Calculations on Nb4Ru5Co (C2/m) with PET-OMat-S (machine-learned potential) yield a cell volume per atom of 15.4 A^3/atom.
With PET-OMat-S (machine-learned potential), we obtain for Ca4MnCu5Ni2As8 (I-42m) a cell volume per atom of 17.7 A^3/atom.
With HSE06, we obtain for orthorhombic K4Cu2AsSb (Amm2) a cell volume per atom of 30.9 A^3/atom.
Calculations on SrPb4SeS4 (Imm2) with HSE06 yield a cell volume per atom of 27.3 A^3/atom.
With PET-OMAD-S+D3(BJ) (machine-learned potential), we obtain for monoclinic WMo2SSe5 (Cm) a cell volume per atom of 18.3 A^3/atom.
With PBEsol, we obtain for rhombohedral LiAuH2 (R-3m) a cell volume per atom of 10.1 A^3/atom.
Calculations on MoCu4Ni3 (Pmm2) with r2SCAN+rVV10 yield a cell volume per atom of 11.6 A^3/atom.
Calculations on tetragonal Ti4Mo (I4/m) with PET-OMat-S (machine-learned potential) yield a cell volume per atom of 16.9 A^3/atom.
Calculations on YbZnSn (P63mc) with PET-OMat-S (machine-learned potential) (remark: doubtful: it relaxed to a cell whose proportions differ from the given one's by over 8%) yield a cell volume per atom of 22.1 A^3/atom. When it is measured, the volume is 23.32 Å³/atom (diffraction).
Calculations on orthorhombic Y2Ni3 (Cmce) with PET-OMat-S (machine-learned potential) yield a cell volume per atom of 17.5 A^3/atom.
Calculations on tetragonal CaMgAg5 (I-4m2) with r2SCAN yield a cell volume per atom of 19.8 A^3/atom.
Calculations on orthorhombic Ti3Ru3Ir2PtSn3 (Imm2) with HSE06 yield a cell volume per atom of 15.5 A^3/atom.
With r2SCAN, we obtain for orthorhombic Cd2HgS3 (Imm2) a cell volume per atom of 25.7 A^3/atom.
Calculations on orthorhombic W4Mn3Cr5Ge2Si2 (Fmm2) with PBEsol yield a cell volume per atom of 12.5 A^3/atom.
With r2SCAN, we obtain for OsAl (Pm-3m) a cell volume per atom of 13.5 A^3/atom.
Calculations on orthorhombic CuPtSb (Cmce) with PBEsol yield a cell volume per atom of 17.3 A^3/atom.
With PET-OMAD-S (machine-learned potential), we obtain for CaC2 (P42/mnm) a cell volume per atom of 16.9 A^3/atom. Experiment gives CaC2 (P-1) a volume of 16.32 Å³/atom (diffraction).
With HSE06, we obtain for rock-salt calcium telluride a cell volume per atom of 32.5 A^3/atom. In experiments on CaTe (Fm-3m), the volume is 31.93 Å³/atom (diffraction).
With HSE06, we obtain for monoclinic TaMo3Ir8Co4 (Cm) a cell volume per atom of 13.4 A^3/atom.
Calculations on YAu (P21/m) with r2SCAN yield a cell volume per atom of 23.8 A^3/atom. Measurements on YAu (Pm-3m) find a volume of 22.54 Å³/atom (diffraction).
With r2SCAN, we obtain for Mo2RuCu (P4mm) a cell volume per atom of 14.2 A^3/atom.
Calculations on trigonal Ba3AsPS8 (P3m1) with LDA yield a cell volume per atom of 24.4 A^3/atom.
Calculations on WSTe (R3m) with PBEsol+D3(BJ)+SOC yield a cell volume per atom of 19.5 A^3/atom.
Calculations on tetragonal LaRhGa (P4/nmm) with r2SCAN+D3(BJ)+SOC yield a cell volume per atom of 22.0 A^3/atom.
With PET-MAD-S 1.6 (machine-learned potential), we obtain for rhombohedral BaRa2Al3Si3H3 (R3) a cell volume per atom of 22.6 A^3/atom.
Calculations on tetragonal KAgC2 (P4/mmm) with PBEsol yield a cell volume per atom of 23.1 A^3/atom.
With r2SCAN, we obtain for ilmenite magnesium metastannate a cell volume per atom of 11.3 A^3/atom.
With r2SCAN, we obtain for YTaN2O (Pnma) a cell volume per atom of 12.2 A^3/atom.
With PBEsol, we obtain for orthorhombic YLuO3 (Pnma) a cell volume per atom of 13.3 A^3/atom.
Calculations on hexagonal TaZn3 (P-6m2) with SevenNet-l3i5 (machine-learned potential) yield a cell volume per atom of 15.9 A^3/atom.
With r2SCAN+D3(BJ), we obtain for Sb6S2Se2Te5 (C2/m) a cell volume per atom of 30.1 A^3/atom.
Calculations on La2O3 (R-3c) with r2SCAN-L (remark: doubtful: the cell isn't fully relaxed) yield a cell volume per atom of 17.5 A^3/atom. When La2O3 (Ia-3) is measured, the volume is 18.62 Å³/atom (diffraction).